DFT results

When hcp Ag in P63/mmc is calculated with HSE06 hybrid DFT, the computed electronic band gap is 0.00 eV. Experimentally, Ag (Fm-3m) has a band gap of 0 eV (a metal, no gap).
When ordered WIn0.5Ga0.5O4 in Imm2 is calculated with AM05, the computed electronic band gap is 0.00 eV.